tetragonal Ga<sub>5</sub>IrU (P4/mmm, no. 123), +1.5% strain applied along the [100] axis | r2SCAN meta-GGA | lattice constant c 6.640 Å | density 10.33 g/cm3 | ⟨d<sub>NN</sub>⟩ 2.657 Å | minimum distance from U to its nearest neighbors 2.924 Å | d<sub>max</sub> from U to its first coordination shell 3.320 Å | average strain perpendicular to the loading direction -0.279 % [lab value: unstrained Ga5IrU (HoCoGa5 type, P4/mmm): a = 4.317, c = 6.745 Å (diffraction)]
tetragonal Al<sub>2</sub>IrCoBe<sub>8</sub> (P-4m2, no. 115), -0.5% strain applied along the [100] axis | r2SCAN meta-GGA | lattice constant c 12.04 Å | density 5.758 g/cm3 | ⟨d<sub>NN</sub>⟩ 2.227 Å | minimum distance from Al to its nearest neighbors 2.455 Å | d<sub>max</sub> from Al to its first coordination shell 2.640 Å | average strain perpendicular to the loading direction 0.062 %
Nb5Mn (P4/mmm), -1% uniaxial strain along [100] | r2SCAN meta-GGA | lattice constant c 9.845 Å | density 8.622 g/cm3 | ⟨d<sub>NN</sub>⟩ 2.757 Å | minimum distance from Mn to its nearest neighbors 2.701 Å | d<sub>max</sub> from Mn to its first coordination shell 2.701 Å | average strain perpendicular to the loading direction 0.357 %
4H hexagonal silver, -1% strain applied along the [0001] axis | r2SCAN meta-GGA (remark: doubtful: the k-mesh, or the interpolation on it, may be too coarse) | lattice constant c 9.476 Å | ⟨d<sub>NN</sub>⟩ 2.899 Å | minimum distance from Ag to its nearest neighbors 2.899 Å | d<sub>max</sub> from Ag to its first coordination shell 2.901 Å [lab value: unstrained Ag (P63/mmc): a = 2.886, c = 10 Å (diffraction)]
tetragonal Mo<sub>10</sub>B<sub>4</sub>AsP (I422, no. 97), +2% strain applied along the [100] axis | r2SCAN meta-GGA | lattice constant c 11.02 Å | density 9.079 g/cm3 | ⟨d<sub>NN</sub>⟩ 2.296 Å | minimum distance from As to its nearest neighbors 2.594 Å | d<sub>max</sub> from As to its first coordination shell 2.764 Å | average strain perpendicular to the loading direction -0.655 %
tetragonal InPd<sub>2</sub>Zr<sub>2</sub>P (I-42d, no. 122), +0.75% equibiaxial strain in (100) | r2SCAN meta-GGA | lattice constant c 12.60 Å | density 7.494 g/cm3 | ⟨d<sub>NN</sub>⟩ 2.653 Å | minimum distance from Pd to its nearest neighbors 2.619 Å | d<sub>max</sub> from Pd to its first coordination shell 2.767 Å | strain perpendicular to the (100) plane -0.816 %
CaAl2S4 (I422), +1.6% uniaxial strain along [100] | DFT (PBEsol) | lattice constant c 5.852 Å | density 2.472 g/cm3 | ⟨d<sub>NN</sub>⟩ 2.366 Å | minimum distance from Ca to its nearest neighbors 2.993 Å | d<sub>max</sub> from Ca to its first coordination shell 3.061 Å | average strain perpendicular to the loading direction -0.433 %
chalcopyrite copper gallium telluride (I-42d, no. 122), -1.5% strain applied along the [100] axis | HSE06 hybrid DFT | lattice constant c 12.09 Å | density 5.861 g/cm3 | ⟨d<sub>NN</sub>⟩ 2.602 Å | minimum distance from Te to its nearest neighbors 2.590 Å | d<sub>max</sub> from Te to its first coordination shell 2.640 Å | average strain perpendicular to the loading direction 0.527 % [lab value: unstrained CuGaTe2 (chalcopyrite, I-42d): a = 6.013, c = 11.93 Å (298 K), density = 5.99 g/cm³]
TiNiGe (P-62m), +1.6% biaxial strain in the (10-10) plane | r2SCAN meta-GGA | lattice constant c 3.757 Å | density 7.104 g/cm3 | ⟨d<sub>NN</sub>⟩ 2.462 Å | minimum distance from Ni to its nearest neighbors 2.363 Å | d<sub>max</sub> from Ni to its first coordination shell 3.018 Å | strain perpendicular to the (10-10) plane -1.413 % [lab value: unstrained TiNiGe (NiTiSi type, Pnma): density = 7.11 g/cm³ (293 K, X-ray density, X-ray diffraction)]
BaLaS2H (P4/nmm) | r2SCAN meta-GGA (remark: doubtful) | lattice constant c 14.47 Å
rhombohedral YbRbSe<sub>2</sub> (R-3m, no. 166), +0.5% equibiaxial strain in (0001) | HSE06 hybrid DFT | lattice constant c 23.74 Å | density 5.801 g/cm3 | strain perpendicular to the (0001) plane -0.299 % [lab value: unstrained YbRbSe2 (R-3m): a = 4.137, c = 23.643 Å (single crystal, 200 K, single-crystal X-ray diffraction)]
tetragonal AlPdMg<sub>2</sub> (P4/mmm, no. 123), -2.4% strain applied along the [100] axis | r2SCAN meta-GGA | lattice constant c 4.133 Å | density 4.510 g/cm3 | ⟨d<sub>NN</sub>⟩ 2.848 Å | minimum distance from Pd to its nearest neighbors 2.848 Å | d<sub>max</sub> from Pd to its first coordination shell 2.910 Å | average strain perpendicular to the loading direction 1.055 %
trigonal Ti<sub>2</sub>Sn<sub>3</sub>Se<sub>7</sub>Te<sub>3</sub> (P3m1, no. 156) | r2SCAN+rVV10 (remark: doubtful: two programs disagree under rev-vdW-DF2) | lattice constant c 31.87 Å
BaPbAl4S8 (P422), -3% biaxial strain in the (100) plane | HSE06 hybrid DFT | lattice constant c 5.731 Å | density 3.570 g/cm3 | ⟨d<sub>NN</sub>⟩ 2.366 Å | minimum distance from Al to its nearest neighbors 2.239 Å | d<sub>max</sub> from Al to its first coordination shell 2.249 Å | strain perpendicular to the (100) plane 2.410 %
SrLaCu2Ge12 (I4/mmm), -1% biaxial strain in the (100) plane | r2SCAN meta-GGA | lattice constant c 13.18 Å | density 6.218 g/cm3 | ⟨d<sub>NN</sub>⟩ 2.587 Å | minimum distance from Cu to its nearest neighbors 2.622 Å | d<sub>max</sub> from Cu to its first coordination shell 2.916 Å | strain perpendicular to the (100) plane 1.492 %
tetragonal Pb<sub>4</sub>CdS<sub>5</sub> (I4/mmm, no. 139), +1% strain applied along the [100] axis | HSE06 hybrid DFT | lattice constant c 29.33 Å | density 7.081 g/cm3 | ⟨d<sub>NN</sub>⟩ 2.721 Å | minimum distance from S to its nearest neighbors 2.594 Å | d<sub>max</sub> from S to its first coordination shell 3.296 Å | average strain perpendicular to the loading direction -0.281 %
monoclinic AuNaTe<sub>2</sub> (C2/m, no. 12), +2% equibiaxial strain in (001) | r2SCAN meta-GGA (remark: doubtful) | lattice constant c 6.845 Å | strain perpendicular to the (001) plane -1.938 %
tetragonal CuMnCeGe<sub>2</sub> (I-4m2, no. 119) | DFT (PBEsol) (remark: doubtful) | lattice constant c 10.39 Å
Mo4AlGeC2 (P-6m2), +2.4% biaxial strain in the (10-10) plane | r2SCAN meta-GGA | lattice constant c 13.31 Å | density 7.720 g/cm3 | ⟨d<sub>NN</sub>⟩ 2.270 Å | minimum distance from Mo to its nearest neighbors 2.096 Å | d<sub>max</sub> from Mo to its first coordination shell 2.152 Å | strain perpendicular to the (10-10) plane -1.975 %
tetragonal ScMg<sub>4</sub>La<sub>3</sub> (P4/mmm, no. 123) | DFT (PBEsol) (remark: doubtful: the k-mesh, or the interpolation on it, may be too coarse) | lattice constant c 15.54 Å
tetragonal Zn<sub>2</sub>Cu<sub>4</sub>MnMg (P4/mmm, no. 123), +3% equibiaxial strain in (100) | r2SCAN meta-GGA | lattice constant c 6.260 Å | density 7.037 g/cm3 | ⟨d<sub>NN</sub>⟩ 2.554 Å | minimum distance from Mn to its nearest neighbors 2.554 Å | d<sub>max</sub> from Mn to its first coordination shell 2.612 Å
tetragonal Al<sub>5</sub>Co<sub>4</sub>Mn (P4/mmm, no. 123), -0.75% strain applied along the [100] axis | DFT (PBEsol) | lattice constant c 14.49 Å | density 6.169 g/cm3 | ⟨d<sub>NN</sub>⟩ 2.450 Å | minimum distance from Al to its nearest neighbors 2.440 Å | d<sub>max</sub> from Al to its first coordination shell 3.160 Å | average strain perpendicular to the loading direction 0.228 %
Zr3S4Te2 (P-3m1) | r2SCAN+D3(BJ) (remark: doubtful) | lattice constant c 18.59 Å
NiPt6In (P4/mmm), +1% biaxial strain in the (100) plane | r2SCAN meta-GGA | lattice constant c 7.927 Å | density 18.20 g/cm3 | ⟨d<sub>NN</sub>⟩ 2.725 Å | minimum distance from In to its nearest neighbors 2.782 Å | d<sub>max</sub> from In to its first coordination shell 2.872 Å | strain perpendicular to the (100) plane -1.367 %
TaW7 (P4/mmm), +1% biaxial strain in the (100) plane | r2SCAN meta-GGA | lattice constant c 6.438 Å | density 18.62 g/cm3 | ⟨d<sub>NN</sub>⟩ 2.749 Å | minimum distance from Ta to its nearest neighbors 2.764 Å | d<sub>max</sub> from Ta to its first coordination shell 2.796 Å | strain perpendicular to the (100) plane -0.807 %
hexagonal CoAuO<sub>2</sub> (P6<sub>3</sub>/mmc, no. 194), -2.25% strain applied along the [0001] axis | HSE06 hybrid DFT (remark: doubtful: two programs disagree under PBEsol) | lattice constant c 11.79 Å | minimum distance from Au to its nearest neighbors 2.040 Å | d<sub>max</sub> from Au to its first coordination shell 2.040 Å
tetragonal cadmium diarsenide (I4<sub>1</sub>22, no. 98), -0.8% equibiaxial strain in (100) | HSE06 hybrid DFT | lattice constant c 4.664 Å | density 5.735 g/cm3 | ⟨d<sub>NN</sub>⟩ 2.525 Å | minimum distance from As to its nearest neighbors 2.430 Å | d<sub>max</sub> from As to its first coordination shell 2.722 Å | strain perpendicular to the (100) plane 1.099 % [lab value: unstrained CdAs2 (I4122): density = 5.86 g/cm³ (293 K); unstrained CdAs2 (tetragonal, I4122): a = 7.95, c = 4.68 Å]
trigonal Pt<sub>4</sub>TaS<sub>6</sub>Se<sub>4</sub> (P3m1, no. 156) | r2SCAN+rVV10 (remark: doubtful: two programs disagree under rev-vdW-DF2) | lattice constant c 27.43 Å
rhombohedral WIn<sub>6</sub>O<sub>12</sub> (R-3, no. 148), -1.5% equibiaxial strain in (11-20) | HSE06 hybrid DFT | lattice constant c 8.815 Å | density 7.666 g/cm3 | ⟨d<sub>NN</sub>⟩ 2.014 Å | minimum distance from In to its nearest neighbors 2.062 Å | d<sub>max</sub> from In to its first coordination shell 2.319 Å | strain perpendicular to the (11-20) plane 1.591 % [lab value: unstrained WIn6O12 (R-3): a = 9.472, c = 8.939 Å (diffraction)]
monoclinic ordered MgGeSe<sub>1.5</sub>Te<sub>1.5</sub> (Cm, no. 8), +2% equibiaxial strain in (001) | r2SCAN+rVV10 (remark: doubtful: the cell's symmetry or starting geometry may have kept it from a lower structure) | lattice constant c 7.296 Å | density 5.123 g/cm3 | ⟨d<sub>NN</sub>⟩ 2.665 Å | minimum distance from Se to its nearest neighbors 2.585 Å | d<sub>max</sub> from Se to its first coordination shell 3.257 Å | strain perpendicular to the (001) plane -5.374 %
tetragonal ordered CdSe<sub>0.5</sub>Te<sub>0.5</sub> (P4/nmm, no. 129), +1.5% strain applied along the [100] axis | r2SCAN meta-GGA | lattice constant c 11.77 Å | density 6.921 g/cm3 | ⟨d<sub>NN</sub>⟩ 2.827 Å | minimum distance from Cd to its nearest neighbors 2.756 Å | d<sub>max</sub> from Cd to its first coordination shell 3.199 Å | average strain perpendicular to the loading direction -0.491 %
chalcopyrite cadmium germanium arsenide, -2.4% equibiaxial strain in (100) | r2SCAN meta-GGA | lattice constant c 11.04 Å | density 5.629 g/cm3 | ⟨d<sub>NN</sub>⟩ 2.477 Å | minimum distance from Cd to its nearest neighbors 2.632 Å | d<sub>max</sub> from Cd to its first coordination shell 2.636 Å | strain perpendicular to the (100) plane 2.462 % [lab value: unstrained CdGeAs2 (chalcopyrite, I-42d): a = 5.943, c = 11.217 Å (298 K), density = 5.6 g/cm³ (pycnometric)]